First-principles data

AM05 gives orthorhombic NbWC2 (niobium tungsten carbide) (Pmm2) (remark: doubtful: it includes the strain energy of another functional's geometry) a heat of formation of -0.19 eV per atom.
GW (G0W0 from PBE) predicts that hexagonal Y2O2S (P-3m1) has a calculated lowest direct bandgap of 4.779 eV.
Experiment gives MgCo6P4 (P-6m2) a volume of 11.62 Å³/atom (diffraction). r2SCAN gives hexagonal MgCo6P4 (magnesium cobalt phosphide) (P-6m2) a volume of 11.1 Å^3/atom.
PBE gives Hf3TiAl2C2 (P-3m1) (P-3m1 order with 17% unlike pairs) a density of electronic states g(E) within roughly 0.4 eV on either side of the Fermi level of 0.346 states/eV per atom.